Compound & Symmetry & Functional & Remark & Result & observed \\
\hline
CuKrAt & P4/nmm & DD-r²SCANH with spin-orbit coupling & - & smallest vertical gap relative to the band gap Eg, both from DD-r2SCANH 0.00 eV & - \\
Mo2O5Cl2 & #2 & HSE & - & theoretical energy gap 2.68 eV & - \\
SrGaGeH & #156 & r²SCAN+rVV10 & - & volumetric mass density 5.08 g cm⁻³; energy above the convex hull of competing phases -51 meV/atom; cohesion energy 3.45 eV/atom & - \\
calcium zirconium oxide & #148 & r²SCAN+rVV10 & - & ΔEf -3.63 eV/atom & CaZrO3 (Pnma): formation enthalpy = -1776 kJ/mol (powder, 298.15 K, hydrofluoric acid solution calorimetry) \\
cesium hexachlorogermanate & #225 & vdW-DF-cx & - & ΔEf -1.62 eV/atom & formation enthalpy = -1451 kJ/mol (single crystal, 298 K) \\
(001)-oriented BaRu2B2 surface & #139 & r²SCAN & - & vacuum work function 1.56 eV & - \\
Ba5Cd4Zn6O15 & C2/m & r²SCAN & - & atomic volume 14.4 Å^3/atom & - \\
Dy2MoSiO8 & #119 & HSE & 4f levels left out & theoretical energy gap 3.20 eV & - \\